{"compound": "CH7N7O4", "space_group": "Pc, #7", "system": "+3.6% (001) biaxial strain", "method": "rVV10", "strain-induced change in total energy [meV per atom]": 1.137, "mean in-plane stress σ∥ (positive = tensile) [GPa]": 0.532}
{"compound": "CaFe3O4", "space_group": "Pm-3m, #221", "system": "120° spin structure", "method": "r2SCAN", "computed electronic band gap [eV]": 0.00}
{"compound": "Sr2RuS4", "space_group": "I4/mmm, #139", "system": "under 2 GPa pressure", "method": "PET-MAD-S 1.6 (machine-learned potential)", "atomic volume [Å3/atom]": 22.3}
{"compound": "oxammite (C2H10N2O5)", "system": "+1.6% (100) biaxial strain", "method": "rVV10", "atomic volume [Å3/atom]": 8.2, "measured": "unstrained C2H10N2O5 (P21212): volume = 8.30 Å³/atom (diffraction)"}
{"compound": "TiMo3SSe7", "space_group": "Cm, #8", "system": "under 2 GPa pressure", "method": "rev-vdW-DF2", "atomic volume [Å3/atom]": 19.5}
{"compound": "brookite (TiO2)", "system": "+1.5% (001) biaxial strain", "method": "CHGNet 0.3.0 (machine-learned potential)", "atomic volume [Å3/atom]": 11.2, "measured": "unstrained TiO2 (Pbca): volume = 10.72 Å³/atom (diffraction)"}
{"compound": "Cu2SnTe3", "space_group": "P21/m, #11", "method": "HSE06+D3(BJ)", "computed electronic band gap [eV]": 0.00}
{"compound": "NbVIr10", "space_group": "C2/m, #12", "method": "SCAN+rVV10", "atomic volume [Å3/atom]": 13.7}
{"compound": "KNaZn3O4", "space_group": "Cm, #8", "system": "+0.75% (001) biaxial strain", "method": "r2SCAN", "remark": "doubtful", "directionally averaged hole effective mass (harmonic mean) [m_0]": 1.299}
{"compound": "half-Heusler TiPtGe", "space_group": "F-43m, #216", "system": "+1.5% [110] uniaxial strain", "method": "HSE06", "atomic volume [Å3/atom]": 17.5}
{"compound": "Sn3S4Se2", "system": "atomically thin sheet, both in-plane lattice constants changed by +0.75%", "method": "HSE06@PBE", "computed smallest direct gap [eV]": 1.757}
{"compound": "C2H2N2O", "space_group": "Pnma, #62", "system": "under 4 GPa pressure", "method": "HSE06+D3", "a-axis length [Å]": 8.375, "b lattice parameter [Å]": 4.612, "lattice parameter c [Å]": 6.796, "density ρ [g cm⁻³]": 1.772, "average nearest-neighbor distance [Å]": 1.117, "shortest C nearest-neighbour distance [Å]": 1.148, "measured": "C2H2N2O (Pnma): a = 8.519, b = 5.427, c = 7.235 Å (single crystal, 293 K, single-crystal X-ray diffraction, on the paper's own axes)"}
{"compound": "quaternary Heusler MnFeCoGa", "system": "+0.75% (001) biaxial strain", "method": "OFR2", "remark": "doubtful", "density of electronic states g(E) within roughly 0.2 eV on either side of the Fermi level [states/eV per atom]": 0.687, "Fermi velocity averaged over the Fermi surface [10⁵ m/s]": 1.211, "spin polarization P close to the Fermi level [%]": 87.90, "largest local spin magnetic moment μ_spin [Bohr magnetons]": 2.837}
{"compound": "CoCu5Al4", "space_group": "P3m1", "method": "PBEsol", "atomic volume [Å3/atom]": 12.9}
{"compound": "Ni3Co3Ga2", "space_group": "Pmmm, #47", "system": "+2.4% (001) biaxial strain", "method": "PBEsol+DMFT", "largest lasting magnetic moment of any d shell in the paramagnetic regime [Bohr magnetons]": 1.045, "maximum short-time (τ = 0) d-shell moment [Bohr magnetons]": 1.642, "quasiparticle mass enhancement": 2.551}
{"compound": "W2MoGa2", "space_group": "P4/mbm, #127", "method": "r2SCAN", "atomic volume [Å3/atom]": 15.1}
{"compound": "In2AlBN4", "space_group": "Pm, #6", "method": "PET-MAD-S 1.6 (machine-learned potential)", "atomic volume [Å3/atom]": 11.4}
{"compound": "B2 CoFe", "space_group": "Pm-3m", "system": "+4.5% biaxial strain in the (110) plane", "method": "HSE06", "magnetization M [μ_B/atom]": 2.50, "measured": "CoFe (Pm-3m): net moment = 2.42 μB/atom (at room temperature, by vibrating sample magnetometry, on an annealed powder)"}
{"compound": "Ni5Cu2Au2", "space_group": "Immm", "system": "-1% biaxial strain in the (001) plane", "method": "EAM (force field)", "strain-induced change in total energy [meV per atom]": 1.643, "mean in-plane stress σ∥ (positive = tensile) [GPa]": -2.147}
{"compound": "ScSCl", "space_group": "Pmmn, #59", "method": "PET-OMAD-S+D3(BJ) (machine-learned potential)", "atomic volume [Å3/atom]": 21.3}
{"compound": "Zr4N2SbS", "space_group": "P-6m2", "method": "SevenNet-l3i5 (machine-learned potential)", "remark": "doubtful: it relaxed to a cell whose proportions differ from the given one's by over 8%", "lowest zone-center optical phonon frequency (negative if imaginary) [cm-1]": 66.20}
{"compound": "Ca2HfSe4", "space_group": "P21/m", "method": "PET-OMat-S (machine-learned potential)", "remark": "without LO-TO splitting", "highest-frequency Γ mode without LO–TO splitting [cm-1]": 272}
{"compound": "Hg3ZnS2Te2", "space_group": "P3m1, #156", "system": "under biaxial strain of +2.4% in the (0001) plane, other dimensions fixed", "method": "LDA", "strain-induced change in total energy [meV per atom]": 10.43, "mean in-plane stress σ∥ (positive = tensile) [GPa]": 2.678}
{"compound": "CaPt2GaPb", "space_group": "P4/nmm, #129", "method": "r2SCAN", "density ρ [g cm⁻³]": 11.12, "average nearest-neighbor distance [Å]": 2.755, "a-axis length [Å]": 4.218, "lattice parameter c [Å]": 11.87, "average distance from the Pb site to its 5 nearest neighbors [Å]": 2.749}
{"compound": "NiAs-type BaO", "space_group": "P63/mmc", "system": "-3% biaxial strain in the (10-10) plane, other dimensions held", "method": "r2SCAN+D4", "strain-induced change in total energy [meV per atom]": 23.46, "mean in-plane stress σ∥ (positive = tensile) [GPa]": -6.221}
{"compound": "anti-rutile Ti2N", "system": "under biaxial strain of +2.4% in the (110) plane, other dimensions fixed", "method": "PBEsol", "density of electronic states g(E) within roughly 0.2 eV on either side of the Fermi level [states/eV per atom]": 0.511, "strain-induced change in total energy [meV per atom]": 22.03, "mean in-plane stress σ∥ (positive = tensile) [GPa]": 11.72}
{"compound": "PtPd6Ag", "space_group": "P4/mmm, #123", "method": "LDA", "density of electronic states g(E) within roughly 0.2 eV on either side of the Fermi level [states/eV per atom]": 1.811}
{"compound": "AgCu2Sn4", "space_group": "C2/m, #12", "method": "PBEsol", "lowest zone-center optical phonon frequency (negative if imaginary) [cm-1]": 59.91}
{"compound": "MoS2", "space_group": "C2/m", "method": "PET-MAD-S 1.6 (machine-learned potential)", "remark": "doubtful: it includes the strain energy of another functional's geometry", "ΔHf [eV atom⁻¹]": -0.82, "measured": "MoS2 (P63/mmc): formation enthalpy = -65.8 kcal/mol (298 K)"}
{"compound": "Co4Ni", "space_group": "Immm, #71", "system": "-2% (100) biaxial strain", "method": "EAM (force field)", "atomic volume [Å3/atom]": 11.4}
{"compound": "TiMo2TaSi4", "space_group": "Pmm2", "method": "LDA", "remark": "doubtful", "density of electronic states g(E) within roughly 0.2 eV on either side of the Fermi level [states/eV per atom]": 0.454}
{"compound": "Ti3TaTl2C2", "space_group": "P3m1, #156", "method": "HISS+SOC", "density of electronic states g(E) within roughly 0.2 eV on either side of the Fermi level [states/eV per atom]": 0.235}